- Ta-W compound Ta$_4$W$_5$ (P$\bar{3}$m1): PBEsol mean atomic volume 16.4 Å^3/atom
- Ga$_5$InTe$_3$Se$_3$ (Cm), uniaxial strain ε = -2% along [010]: r2SCAN+D3(BJ) largest In–ligand distance in the first coordination shell 2.811 Å, avg. transverse strain ε$_T$ 0.541 %
- strontium molybdate(VI) (C2/c), in the HgMoO$_4$ lattice: HSE06 theoretical band gap 4.47 eV
- gallium orthotantalate (Cmmm): GW (G0W0@PBE) theoretical minimum direct band gap 3.461 eV
- Al$_2$GaB$_2$N$_5$ (Cm): rMGGAC theoretical band gap 3.80 eV
- VCo3Al2 (P4/mmm): rVV10 density of states within about 0.2 eV of the Fermi energy 0.696 states/eV per atom, spin polarization near E$_F$ 77.57 %, maximum atom-resolved spin moment 0.723 Bohr magnetons
- Cu2ThBr6 (P-31m): MACE-MPA-0+D3(BJ) (machine-learned potential) formation energy per atom -1.25 eV/atom
- trilithium tantalate (C2/m), -3% biaxial strain parallel to (001), zero out-of-plane strain: HSE06 theoretical minimum direct band gap 3.774 eV [experiment: unstrained Li3TaO4 (alloy, Fm-3m): smallest direct gap 4.95 eV (diffuse reflectance)]
- Sc-Ir-Zn compound ScIrZn$_2$ (I4/mmm): PBEsol wavenumber of the lowest-lying optical phonon at the Brillouin zone centre (negative if imaginary) 128.7 cm-1, phonon-limited in-plane resistivity ρ$_{ab}$ at 300 K 16.38 μΩ-cm, phonon-induced electrical resistivity in the c direction at 300 K 22.59 μΩ-cm, electron-phonon coupling parameter 0.400, conduction-electron mean free path at 300 K 7.758 nm
- triiron aluminide (Fm$\bar{3}$m), (111) biaxial strain, ε = +1.2%: r²SCAN (remark: without LO-TO splitting) highest Γ-point phonon frequency 359 cm-1
- Mg2SnTe3 (Immm): r²SCAN electron band mass 0.26 m₀
- LaYRu$_2$Si$_2$ (lanthanum yttrium ruthenium silicide) (P4mm): PET-OMat-S (machine-learned potential) compression modulus 73 GPa
- SrPdCu4 (P-6m2): HSE12s theoretical band gap 0.00 eV
- wolframite-type scandium orthotantalate, uniaxial strain ε = +2% along [100]: r2SCAN+D3(BJ) mean atomic volume 11.6 Å^3/atom
- IrZnCuGa (F-43m): HSE06 theoretical band gap 0.00 eV
- Ba$_2$ZrNbO$_6$ (barium zirconium niobium oxide) (Fm$\bar{3}$m), under 6 GPa pressure: r²SCAN bulk resistivity at room temperature 14.3 μΩ-cm
- PbPtO4 (P2/m): PBEsol density of states within about 0.2 eV of the Fermi energy 0.053 states/eV per atom, G$_H$ 60.13 GPa, Hill-averaged Young's modulus 158.3 GPa, ν$_H$ 0.316, longitudinal wave velocity of the polycrystalline aggregate 4.617 km/s, S-wave velocity of the polycrystalline material 2.394 km/s
- CaSn2Br6 (R-3m), on the lattice of CaPb2Br6: r2SCAN+rVV10 average nearest-neighbor distance ⟨d$_{NN}$⟩ 2.975 Å, ⟨d⟩ from the Sn site to its 6 NNs 3.002 Å
- Cd$_2$ZnS$_2$Se (Imm2): PBEsol (remark: doubtful) average ε$_∞$ 6.834, orientationally averaged refractive index in the long-wavelength limit 2.614
- Sn$_4$GeSi$_3$ (R3m): SevenNet-l3i5 (machine-learned potential) (remark: without LO-TO splitting) highest Γ-point phonon frequency 400 cm-1
- Ag$_3$InSb$_2$ (silver indium antimonide) (I4/mmm): TM mean atomic volume 22.9 Å^3/atom
- Mg$_3$Sn$_2$Te$_5$ (magnesium tin telluride) (C2/m): PET-OMAD-S (machine-learned potential) mean atomic volume 27.8 Å^3/atom
- La$_2$ZnSi (lanthanum zinc silicide) (Pmc2$_1$): HSE06 formation energy per atom -0.57 eV/atom
- Zr3V3N4 (R32): PBEsol formation energy per atom -1.27 eV/atom